Computed values

Cl (C2/m, #12) by rev-vdW-DF2 => average volume per atom 27 A^3/atom; vs measured: Cl (Cmce): volume = 29.12 Å³/atom (160 K, diffraction)
SrY₂Se₄ (P2/m, #10) by WC => average volume per atom 29 A^3/atom
Ni7Si (Fm-3m), +2.4% uniaxial strain along [111] by DFT (PBEsol) => average volume per atom 11 A^3/atom
WPd2Pt (I4/mmm), +1.5% biaxial strain in the (001) plane by MACE-MPA-0 (machine-learned potential) => average volume per atom 16 A^3/atom